Simulation summary

Task: estimate the rev-vdW-DF2 result for graphite (carbon) (P6₃/mmc, no. 194).
Answer: bulk modulus B_0 160 GPa
When C (P63/mmc) is measured, the bulk modulus is 34.8 GPa (graphite).

Q: What does PET-MAD-S 1.6 (machine-learned potential) give for NbRuPtCu (P4mm)?
A: The bulk modulus B_0 is 209 GPa.

Q: What does DFT (PBEsol) give for copper (Cu) (Fm3̄m, no. 225)?
A: The bulk modulus B_0 is 168 GPa.
As measured, it has a bulk modulus of 131 GPa.

Task: estimate the DFT (PBEsol) result for Sr2Si (Pnma).
Answer: bulk modulus B_0 31 GPa

Task: estimate the DFT (PBEsol) result for CuIr (P4/mmm, no. 123).
Answer: bulk modulus B_0 260 GPa

Q: What does DFT (PBE) give for fcc palladium?
A: The bulk modulus B_0 is 168 GPa.
Experiment gives it a bulk modulus of 187 GPa (fcc, 298 K, annealed).

Q: What does DFT (PBEsol) give for tetragonal TlInSe2 (I4/mcm)?
A: The bulk modulus B_0 is 30 GPa.

Task: estimate the DFT (PBEsol) result for La₄Bi₃Sb (Pm3̄m, no. 221).
Answer: bulk modulus B_0 54 GPa

Task: estimate the DFT (PBEsol) result for BeZnS2 (P3m1) (+2% uniaxial strain along [0001]).
Answer: bulk modulus B_0 81 GPa

Task: estimate the DFT (PBE) result for LiLa₃ (Pm3̄m, no. 221).
Answer: bulk modulus B_0 25 GPa

Task: estimate the DFT (PBEsol) result for B1 zirconium(IV) carbide.
Answer: bulk modulus B_0 237 GPa
Measurements on ZrC (Fm-3m) find a bulk modulus of 206 GPa (298 K).

Q: What does DFT (PBEsol) give for B2 TaMo?
A: The bulk modulus B_0 is 249 GPa.

Q: What does PET-OMAD-S (machine-learned potential) give for CaMgGe₂O₆ (R3̄, no. 148)?
A: The bulk modulus B_0 is 112 GPa.

Q: What does DFT (PBEsol) give for zinc silicon nitride (ZnSiN₂) (R3̄m, no. 166)?
A: The bulk modulus B_0 is 253 GPa.

Task: estimate the DFT (PBEsol) result for rocksalt muriate of potash.
Answer: bulk modulus B_0 19 GPa
Experiment gives KCl (Fm-3m) a bulk modulus of 17.4 GPa (NaCl structure, 298 K, adiabatic).

Task: estimate the PET-OMAD-S (machine-learned potential) result for niobium monoarsenide (NbAs) (I4₁md, no. 109) (10 GPa).
Answer: bulk modulus B_0 202 GPa
In experiments on NbAs (tetragonal, I41md), the bulk modulus is 180 GPa (high-pressure XRD).